At the hybrid DFT (HSE06) level, a (1 0 1)-oriented surface of tetragonal EuOBr in P4/nmm (film thickness 10.6 Å) shows an ionisation energy of 5.0 eV.
According to r2SCAN+SOC, LaZr4Se8 in R-3m has an electronic density of states near the Fermi level (within about 0.4 eV) of 0.421 states/eV per atom.
At the SevenNet-0 (machine-learned potential) level, a neutral Cd vacancy in orthorhombic HgCd2S2Te in Imm2 (30-atom host supercell, chemical potentials taken from the elemental phases) shows a formation energy of 2.1 eV.
At the hybrid DFT (HSE06) level, a neutral Ca vacancy in tetragonal PdCa2H4 in I4/mmm (periodic cell with 35 atoms) shows a computed largest Eg near the Fermi energy of 0.569 eV and a computed energy gap between occupied and unoccupied states of 0.000 eV.
At the hybrid DFT (HSE06) level, a Sn substitutional on Ga (next to 4 Sb) in triclinic Al2Ga4AsSb5 in P1 (1/12 substitution) (remark: doubtful: the k-mesh, or the interpolation on it, may be too coarse) shows a computed largest Eg near the Fermi energy of 0.917 eV.
According to HSE03, a neutral Hg vacancy in a sheet of HgSe (periodic cell with 32 atoms) has a computed largest Eg near the Fermi energy of 1.863 eV and a computed energy gap between occupied and unoccupied states of 1.863 eV.
At the DFT (r2SCAN) level, P substituting for As (site 1 of 3) in Al5As3Sb2 in R3m (1 in 21) shows a cell length a of 4.150 angstrom, a lattice parameter c of 50.97 angstrom, a ⟨dNN⟩ (dopant site, 4-fold coordination) of 2.436 angstrom and a relative variation of the volume per atom of -0.305 %.
At the DFT (r2SCAN) level, a neutral Fe-on-Al antisite in rhombohedral AlFeF6 in R-3 (periodic cell with 32 atoms) shows a total spin moment per cell of 25 μB and a largest local spin magnetic moment μ_spin of 4.212 μB.
According to vdW-DF-C09, tetragonal Zn5CuIr2 in I4/mmm (remark: doubtful) has an electronic density of states near the Fermi level (within about 0.4 eV) of 0.341 states/eV per atom.
At the MS0 level, the (010) surface of Sr2AgGa in Amm2 (9.1 Å film) (remark: doubtful: it includes the strain energy of another functional's geometry) shows a specific surface energy of 0.6 J/m^2.
Experimentally, SnMgO3 (phase not stated) has an optical gap of 3.38 eV (film, direct allowed, spray-deposited from 1:1 Mg:Sn solution, annealed at 500 C, Tauc plot). At the DFT (LDA) level, a (11-20)-oriented surface of LiNbO3-type SnMgO3 (film thickness 7.9 Å) shows a computed bandgap energy of 1.1 eV.
At the r2SCAN+rVV10 level, Sb substituting for S in Li2PbSnS2Se2 in C2 (1 in 8) shows a total spin moment per cell of 1 μB and a largest local spin magnetic moment μ_spin of 0.374 μB.
According to SCAN+rVV10, the (10-10) surface of TiTaAl in P63/mmc (3.9 Å film) has a work function Φ of 4.0 eV.
According to SevenNet-l3i5 (machine-learned potential), monoclinic TaTi5N6 in C2/m has a formation energy from the elements of -1.7 eV per atom.
At the sX-LDA level, β-Ni2P2O7 (remark: not the ground state) shows a net magnetic moment μ of 0.4 μB per atom.
At the LAK level, rhombohedral Ni7Ca3Ge2 in R-3m (remark: doubtful: it includes the strain energy of another functional's geometry) shows a formation energy from the elements of -0.2 eV per atom.
According to r2SCAN+SOC, a Cu substitutional on Si in tetragonal La4Si2Sb in I-42d (1/8 substitution) has an electronic density of states near the Fermi level (within about 0.4 eV) of 0.715 states/eV per atom.
According to N12-SX, a neutral Pt vacancy (next to 10 Pt and 2 W) in rhombohedral Pt5W in R32 (periodic cell with 24 atoms) has an electronic density of states near the Fermi level (within about 0.4 eV) of 0.586 states/eV per atom.
Experiment gives undoped AlN (hexagonal, P63mc) a band gap of 5.9 eV (293 K). According to hybrid DFT (HSE06), a vanadium substitutional on Al in wurtzite AlN in P63mc (1/36 substitution) (remark: doubtful) has a computed largest Eg near the Fermi energy of 3.504 eV.
At the hybrid DFT (HSE06) level, HfZrNi3 in Cmc21 shows an electronic density of states near the Fermi level (within about 0.4 eV) of 0.698 states/eV per atom and a mixing enthalpy with respect to Cmce Zr2Ni3 and Cmce Hf2Ni3 of -0.314 meV atom⁻¹.
At the N12 level, a neutral Cu-on-Ga antisite (site 1 of 2) in tetragonal Ga5CuTe8 in P-42m (28-atom host supercell, chemical potentials taken from the elemental phases) (remark: doubtful: it includes the strain energy of another functional's geometry) shows a formation energy of 0.9 eV.
At the DFT (PBEsol) level, a Sb substitutional on vanadium in monoclinic VY2O5 in C2/c (1/4 substitution) shows a substitutional energy of 2.9 eV.
According to HISS, tetragonal AgCs2Cl7 in I4/mmm has a computed bandgap energy of 2.3 eV.
At the PET-OMat-S (machine-learned potential) level, a Sb substitutional on Se (next to 4 Hg) in orthorhombic Hg3BeSe2Te2 in Pmm2 (1/8 substitution) shows a substitutional energy of 1.0 eV.
According to DFT (r2SCAN), a neutral Se-on-Te antisite in Zr3SSe4Te in P3m1 (36-atom cell) (remark: doubtful: the average over energy may be far from the value at the Fermi level itself, and can even change the other way) has an electronic density of states near the Fermi level (within about 0.4 eV) of 0.123 states/eV per atom.
Experiment gives undoped LiGeSe2 (P-1) a band gap of 2.08 eV (UV-visible-NIR diffuse reflectance). According to hybrid DFT (HSE06), S substituting for Se (site 3 of 6) in LiGeSe2 in P-1 (1 in 24) has a computed largest Eg near the Fermi energy of 2.115 eV and a computed energy gap between occupied and unoccupied states of 2.115 eV.
According to DFT (r2SCAN), TiRhPtAu in I-4m2 has a cell length a of 3.992 angstrom and a lattice parameter c of 7.657 angstrom.
At the BEEF-vdW level, a neutral Lu vacancy (site 2 of 2) in monoclinic ordered LuTa0.5Nb0.5O4 in P2 (periodic cell with 24 atoms) shows a total spin moment per cell of 3 μB and a largest local spin magnetic moment μ_spin of 0.495 μB.
According to DFT (PBEsol), a (001) thin film of ZrTl2Br6 (ca. 12 Å thick, in the ordered crystal's own setting, outermost Br sites occupied by I) has a mean distance to the closest neighbouring atom of 2.781 angstrom, a thickness excluding van der Waals radii of 10.73 angstrom and a distance from a substituent to the closest unsubstituted atom of the slab of 2.803 angstrom.
At the DFT (r2SCAN) level, a (0 0 1)-oriented surface of monoclinic Ni5Co in P2/m (film thickness 6.0 Å) shows a computed bandgap energy of 0.0 eV.
According to TM, a Ti substitutional on vanadium (site 2 of 2) in monoclinic ordered VW0.5Mo0.5Si4 in P2/m (1/4 substitution) (remark: doubtful: it includes the strain energy of another functional's geometry) has a substitutional energy of 0.1 eV.
According to HSEsol, the (10-11) surface of Ba2Au3 in R-3m (12.2 Å film) has a computed bandgap energy of 0.0 eV.